DFT results

* Hf3ZrS5Te3 in P3m1, +2.4% biaxial strain in the (0001) plane: r2SCAN+D3(BJ) volume 26.2 Å³ per atom
* SrCaZnP2 in Cmc21: GLLB-SC hole mass (harmonic mean over directions) 0.423 m_e
* AsNS2F6 in C2/m, at 2 GPa: N12-SX calculated smallest direct gap 3.349 eV
* YCuTe2 in P-3m1: AM05+U shear modulus (Hill average) 26.34 GPa, Young's modulus (Hill average) 68.62 GPa, elastic constant C11 92.85 GPa, elastic constant C12 35.10 GPa, elastic constant C13 38.22 GPa
* Zn5Ir6Al in Immm, -2% uniaxial strain along [100]: vdW-DF density of states within about 0.4 eV of the Fermi level 0.686 states/eV per atom
* RbMnBi in P4/nmm: DFT-LDA (remark: not the ground state) density of states within about 0.2 eV of the Fermi level 0.816 states/eV per atom, spin polarisation near the Fermi level -32.76 %, largest spin moment on one atom 3.880 μB [lab value: ordered moment 4.24 μB (for Mn, at 4.2 K, by neutron diffraction, on a powder)]
* Y4InTe2S in I4/mmm: PET-OMat-S (machine-learned potential) shear modulus (Hill average) 29.87 GPa, Young's modulus (Hill average) 77.38 GPa, elastic constant C11 145.6 GPa, elastic constant C12 21.41 GPa, elastic constant C13 18.09 GPa, elastic constant C33 161.0 GPa
* KLa2NbO6 in C2/m: HSE06+BSE (remark: doubtful) binding energy of the lowest direct exciton 0.878 eV, energy of the lowest bright exciton 4.410 eV, refractive index at 589 nm with excitons 2.081
* AgCuBi2O2S2 in P-4m2: GW (G0W0@r2SCAN) onset of strong absorption (10 per μm) 2.224 eV, reflectance at 589 nm 33.42 %, refractive index at 589 nm 3.725, extinction coefficient at 589 nm 0.231, refractive index at 193 nm 2.298, extinction coefficient at 193 nm 2.084
* K3CeP2S8 in P21/c: GGA-PBEsol net moment 0.07 μB per atom
* Fe2Pd5 in Immm: EAM (force field) shear modulus (Hill average) 55.37 GPa, Young's modulus (Hill average) 151.7 GPa, Poisson's ratio (Hill average) 0.370, longitudinal speed of sound in a polycrystal 4.940 km/s, transverse speed of sound in a polycrystal 2.245 km/s, elastic Debye temperature 313.4 K
* FeBr3 in R-3: DFT-LDA net moment 0.00 μB per atom
* ordered PbAs0.5P0.5 in Amm2: DFT-LDA density of states within about 0.4 eV of the Fermi level 0.402 states/eV per atom
* TlScF6 in R-3: HSE (remark: doubtful: it relaxed to a cell whose proportions differ from the given one's by over 8%) volume 17.2 Å³ per atom
* VReFe4 in F-43m: optB88-vdW (remark: doubtful) density of states within about 0.2 eV of the Fermi level 1.607 states/eV per atom, spin polarisation near the Fermi level -1.75 %, largest spin moment on one atom 1.574 μB
* Sc4Li3Zn in P4/mmm, at the lattice parameters of Sc4Pd3Zn: GGA-PBEsol bulk modulus 69 GPa
* BiBr2I in C2/m: MACE-MPA-0+D3(BJ) (machine-learned potential) lowest optical phonon at the zone centre (negative if imaginary) 29.00 cm⁻¹
* MgPb3SnTe5 in R3m, R3m-ordered, unlike-pair fraction 21%: GGA-PBEsol volume 31.5 Å³ per atom
* ordered In0.6Ga0.4N in I-4m2: SevenNet-l3i5 (machine-learned potential) (remark: without LO-TO splitting) top optical phonon 589 cm⁻¹
* ZnIrBr6 in P-3: r²SCAN density of states within about 0.4 eV of the Fermi level 0.668 states/eV per atom
* LiAgPb2S3 in Cm: r²SCAN static permittivity 68.2
* WCo4Pt in F-43m: WC net moment 0.41 μB per atom
* Sr2NaO2I in R-3m: SevenNet-l3i5 (machine-learned potential) lowest optical phonon at the zone centre (negative if imaginary) 37.02 cm⁻¹
* Ba2Ag4InSi3 in P-4m2: r2SCAN+rVV10+SOC energy of formation -0.22 eV per atom
* CuAgSbO3 in Pc: AM05 calculated band gap 1.15 eV
* Pb3H4Br2 in P-3m1: r²SCAN elastic constant C13 8.70 GPa, elastic constant C33 20.62 GPa, elastic constant C44 5.19 GPa
* GeSb4S7 in P-3m1: HSE mean electron mass 0.22 electron masses
* Ga2ScAlO6 in C2/m, on the lattice of Lu2ScAlO6: WC mean electron mass 0.27 electron masses
* CSe2 in Pa-3, at 1.5 GPa: GLLB-SC hole mass (harmonic mean over directions) 0.961 m_e
* ordered TiV2Mo0.5W0.5Ge2 in Cm, at the lattice parameters of Ti2V4MoWSi4: r²SCAN mean distance to the nearest neighbour 2.540 Å, mean distance from the Ge site to its 12 nearest neighbours 2.708 Å
* La2Ag3Sn6 in I4mm: r²SCAN density 7.614 g/cm³, mean distance to the nearest neighbour 2.889 Å, lattice constant a 4.562 Å, lattice constant c 27.53 Å, mean distance from the Ag site to its first shell of neighbours 2.786 Å
* CsGeO6Cl in P312, -1.6% uniaxial deformation along [11-20]: MACE-MPA-0 (machine-learned potential) volume 16.2 Å³ per atom